LuTiTaO6 (P2_1/c, no. 14) was studied in r²SCAN, where its K0 equals 194 GPa.

A neutral O vacancy in CaAs2O6 (P-31m, no. 162) was studied in r²SCAN, where its vacancy-induced change in total magnetic moment equals 0.00 μ_B.

Within r²SCAN, weberite-type La3TaO7 is found to have a volume per atom of 15.0 Å³/atom.

Within G0W0@r2SCAN, with the vacuum from r2SCAN, the (10-1) face of alpha-strontium metasilicate is found to have an E_vac − E_CBM (G0W0, most stable face) of 1.31 eV and an E_vac − E_VBM (G0W0, lowest-energy surface) of 9.15 eV.

Within r2SCAN+rVV10, Hf4CuSi3 (Pmm2, no. 25) is found to have a K0 of 159 GPa.

InGaAl2O6 (C2/c, no. 15) was studied in DD-r2SCANH with spin-orbit coupling, where its smallest vertical gap relative to the band gap Eg, both from DD-r2SCANH equals 0.00 eV.

The (10-11) face of Nd4Ti3SnO14 (R-3m, no. 166) was studied in r²SCAN, where its surface energy per unit area equals 1.31 J m-2.

Within r²SCAN, interstitial Ne in Fe3AlSi2 (P4/mmm, no. 123) is found to have a binding energy Eb of one inserted Ne atom of -8.03 eV, an effective volume of one added neon atom of 22.2 Å^3 and a change in total cell magnetisation on addition of one neon atom of 4.34 μ_B.

Pb3SnSe4 (Pm-3m) was studied in r2SCAN+rVV10, where its magnetic moment per atom equals 0.00 μB/atom.

The (130) face of Ti3SnO (Cmcm, no. 63) was studied in r²SCAN, where its surface energy per unit area equals 1.16 J m-2.

The (001) face of Zr4NbC4 (I4/m, no. 87) was studied in r²SCAN, where its work function Φ equals 3.51 eV.

Within r2SCAN+U, LiMnW2O8 (C2/c, no. 15) is found to have a formation energy of -2.22 eV per atom.

Within DD-r2SCANH with spin-orbit coupling, CsLaCdTe3 (Cmcm, no. 63) is found to have a calculated band gap of 2.67 eV.

Within r²SCAN, Ag24CuP23S24 (Cm, no. 8) is found to have a volume per atom of 20.8 Å³/atom.

The (10-10) face of Mg3Zn11 (P-6m2, no. 187) was studied in r²SCAN, where its r2SCAN E_ads(CH4, molecular) equals -0.09 eV.

Interstitial F in TiSiO4 (F-43m) was studied in r²SCAN, where its binding energy Eb of one inserted F atom equals 0.50 eV, its effective volume of one added fluorine atom equals -76.9 Å^3 and its change in total cell magnetisation on addition of one fluorine atom equals 1 μ_B.

Within r²SCAN, the (11-1) face of arsenopyrite-type rhodium diantimonide is found to have a work function Φ of 4.52 eV.

Within r2SCAN+rVV10, TbAlSn2O7 (P2_1/c, no. 14) is found to have a density of 6.25 g/cm^3 and a ΔE vs. competing phases of 158 meV/atom.

Within r²SCAN, PrCoSi (P4/nmm) is found to have a K0 of 61 GPa.

CaLaFeVO6 (Pc, no. 7) was studied in r²SCAN, where its density equals 5.53 g/cm^3, its ΔE vs. competing phases equals 30 meV/atom, its crystal binding energy relative to isolated atoms equals 6.13 eV per atom and its N(EF) equals 0.20 per eV per atom.

Y2Co2Al (Immm) was studied in PBEsol, where its volume per atom equals 17.8 Å³/atom.

Within r2SCAN+rVV10, HfGeSe3 (Pnma, no. 62) is found to have a magnetic moment per atom of 0.00 μB/atom.

Within RPBE, Os5ZnGe4 (P4/mmm, no. 123) (remark: −0.36 eV on another face) is found to have an adsorption energy of atomic nitrogen at the GGA-RPBE level of -0.68 eV.

Within r2SCAN+rVV10, magnesium tellurite molybdate (MgMoTeO6) (P2_12_12, no. 18) is found to have a volume per atom of 12.9 Å³/atom. When MgMoTeO6 (P21212) is measured, the volume is 13.12 Å³/atom (296 K, diffraction).

Within r²SCAN, a neutral N vacancy in ZrTi2N (Cmmm) is found to have a vacancy-induced change in total magnetic moment of 0.00 μ_B.

NaLu(SO4)2 (I-4, no. 82) was studied in HSE06, where its calculated minimum direct band gap equals 7.67 eV.

chromium(IV) oxide (CrO2) (Pnma, no. 62) was studied in r2SCANh, where its volume per atom equals 10.3 Å³/atom. When CrO2 (P42/mnm) is measured, the volume is 9.50 Å³/atom (diffraction).

rhombohedral perovskite BiAlO3 was studied in HSE06, where its HSE06 minimum same-k energy spacing from the lowest conduction band to the next near the conduction band minimum (up to 5 eV) equals 1.07 eV.

Within r²SCAN, Ag16Cd7TiSi8O32 (P1, no. 1) is found to have a volume per atom of 13.7 Å³/atom.

A Cu dopant on a Zn site in MgZn2Se3 (Cc, no. 9) was studied in r2SCAN, against HSE06's band edges, where its defect acceptor level above the valence band edge equals 1.46 eV and its deepest defect energy level (above the VBM or below the CBM, whichever is closer) equals 1.32 eV.

Mg8Zn7PbSi16As32 (I-4, no. 82) (NSP calculation) was studied in r2SCANh, where its calculated band gap equals 0.87 eV.

Within r2SCAN+U, a neutral Mo vacancy in ZnMo2O4 (Fd-3m) (Mo-rich) is found to have a formation energy of 2.72 eV.